Compound; Space group; Functional; Shear modulus μ [GPa]; Young's modulus [GPa]; experiment
CaMgNi4; F-43m; r2SCAN meta-GGA; 56; 145; -
rock-salt SnP; Fm-3m; r2SCAN meta-GGA; 49; 124; -
HgSe; Pnma; r2SCAN+rVV10; 10; 26; HgSe (F-43m): shear modulus = 14.8 GPa (isotropic average of measured elastic constants)
W5Mo; P-3m1; r2SCAN+rVV10; 158; 408; -
In4Te2S; P2/m; r2SCAN+rVV10; 16; 41; -
FeGaF5; C2/m; r2SCAN+U; 39; 93; -
CuMgHg2GaTe5; C2221; r2SCAN+rVV10; 17; 44; -
wurtzite GaSb; P63mc; r2SCAN+rVV10; 35; 86; GaSb (F-43m): shear modulus = 34.2 GPa (isotropic average of measured elastic constants), Young's modulus = 85 GPa (polycrystal, 298 K)
AgGaSi2P4; Pc; r2SCAN+rVV10; 52; 132; -
Mg31NiO32; R-3m; r2SCAN+U; 134; 318; -
Ac2CuSbSe5; Pnma; r2SCAN+rVV10; 26; 69; -
hexagonal InGaO3; -; r2SCAN meta-GGA; 83; 219; -
PtAu2Al6; Immm; GGA-PBEsol; 39; 107; -
Ca2BiMnSe4; P4/mmm; r2SCAN+rVV10; 25; 65; -
Li3Au2Sn2; P-4m2; r2SCAN meta-GGA; 24; 63; -
Ni2O3; Fddd; r2SCAN+U; 82; 209; -
CdAl2SiN4; Pc; r2SCAN+rVV10; 110; 279; -
TaVCo2Si2; Pmn21; r2SCAN meta-GGA; 137; 341; -
CaMgCd2O4; Pmn21; r2SCAN meta-GGA; 21; 60; -
MgCu4Sn; F-43m; r2SCAN meta-GGA; 65; 164; -
Si2Se3; C2; r2SCAN meta-GGA; 9; 23; -
NaBa3Hf2Nb2O12; P-4m2; r2SCAN meta-GGA; 101; 256; -
Ti5B4C3; P-3m1; r2SCAN meta-GGA; 229; 530; -
Pt3Ge2; Cmcm; r2SCAN meta-GGA; 54; 149; -
Ta3Ru2; C2/m; r2SCAN meta-GGA; 98; 261; -
Fe4O5; P21; r2SCAN+U; 58; 156; -
Mg2Ni3O8; R-3m; r2SCAN+U; 77; 189; -
Li5Cu2Al2; P-3m1; r2SCAN meta-GGA; 28; 69; -
Ca4LuO(BO3)3; Cm; r2SCAN meta-GGA; 46; 121; -
SrMg3Cd2; P6/mmm; r2SCAN meta-GGA; 21; 53; -
ZrSn2Se4; Pbam; r2SCAN+rVV10; 12; 30; -
In2AlSb3; I-4m2; r2SCAN+rVV10; 25; 65; -